formula & space group & case & method & calculated bandgap [eV] & experimental value \\
\hline
ordered Ge0.75Si0.25 & Pmn2_1, orthorhombic & - & GW (G₀W₀@PBE) & 0.61 & - \\
GaTaO4 & P3_121, trigonal & - & HSE06@PBE & 6.43 & GaTaO4 (P2/c): band gap 4.61 eV (powder, diffuse reflectance) \\
Ce3ZrO8 & C2/m & at 5 GPa & HSE06 & 3.76 & - \\
ordered Sc0.8In0.2N & Immm, orthorhombic & -1.2% uniaxial strain parallel to [001] & PBE0 & 2.34 & - \\